formula	space group	system	experiment	method	remark	result
trigonal TaWSSe3	P-3m1	-	-	HSE06+D3(BJ)	-	formation energy per atom -0.84 eV atom⁻¹
rhombohedral Nb3Mo3PbGe (niobium molybdenum lead germanide)	R3	uniaxial strain ε = +3% along [0001]	-	r2SCAN	-	average DOS within approximately ±0.2 eV of the Fermi level 0.423 states/eV per atom; strain energy Es 9.757 meV per atom; σ_uniaxial (tensile > 0) 6.065 GPa
orthorhombic W2MoCo3 intermetallic	Pmm2	-1.2% (010) biaxial strain	-	PBEsol	-	average DOS within approximately ±0.2 eV of the Fermi level 1.132 states/eV per atom; strain energy Es 2.915 meV per atom; mean in-plane stress (negative in compression) -3.053 GPa
trigonal Ti2Mn4Al3 intermetallic	P-3m1	-	-	SCAN	doubtful: it includes the strain energy of another functional's geometry	formation energy per atom -0.30 eV atom⁻¹
Pt4NiCu5	P4/mmm	-	-	EAM (force field)	doubtful: it relaxed to a cell whose proportions differ from the given one's by over 8%; without LO-TO splitting	highest-frequency Γ mode without LO–TO splitting 272 cm-1
Na6O2ClBr	Cmmm	-	-	PBEsol	-	average volume per atom 18.4 Å³/atom
orthorhombic Zr6FeCu5 intermetallic	Immm	same cell size and shape as Zr6FeCd5	-	HSE06	-	average DOS within approximately ±0.4 eV of the Fermi level 0.573 states/eV per atom; near-EF spin polarization 3.08 %; largest atomic spin magnetic moment 2.809 Bohr magnetons
trigonal Cd3Se2Te	P-3m1	-	-	MVS	-	average DOS within approximately ±0.2 eV of the Fermi level 0.103 states/eV per atom
rhombohedral Bi2Se3	R-3m	+1.5% uniaxial strain along [1-100]	unstrained Bi2Se3 (rhombohedral, R-3m): band gap 0.3 eV (single crystal)	rev-vdW-DF2	doubtful: the gap is so narrow that the bands may be crossed or inverted	theoretical Eg 0.13 eV
tetragonal V4Zr intermetallic	I4/m	-	-	r2SCAN	-	D_calc 6.420 g/cc; mean NN distance 2.623 Å; a 7.061 Å; c-axis length 3.061 Å; mean bond length between the V site and its 14 nearest neighbours 2.882 Å
orthorhombic HgBe2Te3 (mercury beryllium telluride)	Imm2	-	-	PET-OMAD-S (machine-learned potential)	without LO-TO splitting	highest-frequency Γ mode without LO–TO splitting 462 cm-1
AgCu3	C2/m	+2.4% biaxial strain in the (001) plane, other dimensions held	-	v2-sregTM	-	average DOS within approximately ±0.2 eV of the Fermi level 0.312 states/eV per atom; average electron speed at the Fermi level 9.901 10⁵ m/s
InB4N2As3	R3m	-	-	BEEF-vdW	-	theoretical Eg 0.00 eV
tetragonal Rh7Co intermetallic	I4/mmm	-	-	HSE06	-	theoretical Eg 0.00 eV
C13H12Cl2N2OZn	P-1	at 2 GPa	C13H12Cl2N2OZn (P-1) at ambient pressure: volume 11.85 Å³/atom (293 K, diffraction)	rVV10	doubtful: the cell isn't fully relaxed	average volume per atom 10.0 Å³/atom
monoclinic Cr3AgS8 (chromium silver sulfide)	C2/m	-	-	HSE06	-	theoretical Eg 0.00 eV
orthorhombic CaPb2Ti3O9 (calcium lead titanium oxide)	Cmmm	P = 4.5 GPa	-	PBEsol	-	average volume per atom 11.6 Å³/atom
orthorhombic In3Se2S	Immm	-	-	r2SCAN	-	formation energy per atom -0.54 eV atom⁻¹
orthorhombic Cs2GeTe2	Ibam	-	-	PET-OMAD-S+D3(BJ) (machine-learned potential)	-	formation energy per atom -0.67 eV atom⁻¹
rhombohedral KB2AsO6	R-3	same cell size and shape as KB2SbO6	-	SevenNet-0 (machine-learned potential)	-	arithmetic mean of the Voigt and Reuss shear moduli 32.69 GPa; Young's modulus (Voigt–Reuss–Hill average) 76.87 GPa; C11 172.5 GPa; C12 15.32 GPa; C13 11.41 GPa; C33 32.96 GPa
monoclinic RhTeCl	C2/m	+3.6% shear deformation between [001] and [010]	unstrained RhTeCl (C2/m): band gap 0.7 eV (295 K, transmission EELS excitation onset)	r2SCAN+rVV10	-	theoretical lowest direct bandgap 0.988 eV
Y3Co2Zn4	P-6	-	-	PET-OMat-S (machine-learned potential)	-	average volume per atom 18.6 Å³/atom
orthorhombic Mn5Fe intermetallic	Amm2	-	-	MACE-MPA-0 (machine-learned potential)	-	arithmetic mean of the Voigt and Reuss shear moduli 81.22 GPa; Young's modulus (Voigt–Reuss–Hill average) 218.2 GPa; Voigt-Reuss-Hill Poisson ratio ν_VRH 0.343; longitudinal wave speed cL in a polycrystal 6.332 km/s; transverse sound velocity vt of the polycrystalline aggregate 3.095 km/s; elastic Debye temperature θD 468.4 K
Cu2ZnGeS4	Ama2	-	-	PET-MAD-S 1.6 (machine-learned potential)	without LO-TO splitting	highest-frequency Γ mode without LO–TO splitting 378 cm-1
orthorhombic CdCoF5 (cadmium cobalt fluoride)	Immm	+3.6% shear deformation between [010] and [001]	-	vdW-DF-cx	-	average DOS within approximately ±0.2 eV of the Fermi level 0.756 states/eV per atom; near-EF spin polarization -74.47 %; largest atomic spin magnetic moment 2.771 Bohr magnetons
trigonal Ac2SiI2	P-3m1	-	-	rev-vdW-DF2	-	D_calc 5.999 g/cc; mean NN distance 3.271 Å; a 4.624 Å; c-axis length 11.00 Å; mean bond length between the I site and its 3 nearest neighbours 3.412 Å
monoclinic Hf3ZrNi4Ga2Sb2	C2	uniaxial strain ε = -2.4% along [001]	-	r2SCAN	-	average volume per atom 17.5 Å³/atom
Mn2CoSn	F-43m	at 20 GPa	-	OFR2	doubtful	average DOS within approximately ±0.2 eV of the Fermi level 0.860 states/eV per atom; average electron speed at the Fermi level 1.290 10⁵ m/s; near-EF spin polarization 98.98 %; largest atomic spin magnetic moment 2.880 Bohr magnetons
cubic Sr3MgO (strontium magnesium oxide)	Pm-3m	-	-	r2SCAN	-	bulk elastic modulus 34 GPa
trigonal VMo2O8 (vanadium molybdenum oxide)	P-3m1	-	-	LDA	-	net magnetic moment μ 0.09 μ_B/atom
tetragonal FrLiHgS2 (francium lithium mercury sulfide)	I-4m2	-	-	PBEsol	doubtful	static relative permittivity 13.8
hexagonal PtAs (platinum arsenide)	P63/mmc	-	-	WC	-	average DOS within approximately ±0.2 eV of the Fermi level 0.499 states/eV per atom; average electron speed at the Fermi level 6.624 10⁵ m/s